DFT results

[HSE] nickel monosilicide (NiSi) (Immm) (remark: doubtful: it relaxed to a cell whose proportions differ from the given one's by over 8%): average volume per atom = 12.0 A^3/atom [lab value: NiSi (Pnma): volume 12.10 Å³/atom (diffraction)]
[AM05] SnSi3O8 (P-4): average volume per atom = 16.8 A^3/atom
[PET-MAD-S 1.6 (machine-learned potential)] GaAlN2 (P4/mmm), +2% biaxial strain in the (100) plane: average volume per atom = 9.1 A^3/atom
[optB86b-vdW] NaLiBe₂As₂ (P3̄m1): average volume per atom = 17.0 A^3/atom
[WC] Hf2GaAl3 (R-3m): average volume per atom = 16.9 A^3/atom
[vdW-DF-cx] CaLaPd₂As₂ (P3̄m1): average volume per atom = 21.4 A^3/atom
[r²SCAN] Nb₂MoPt (Fm3̄m): average volume per atom = 16.7 A^3/atom
[MS-PBEl] zirconium titanate (ZrTiO₄) (I4̄m2): average volume per atom = 13.1 A^3/atom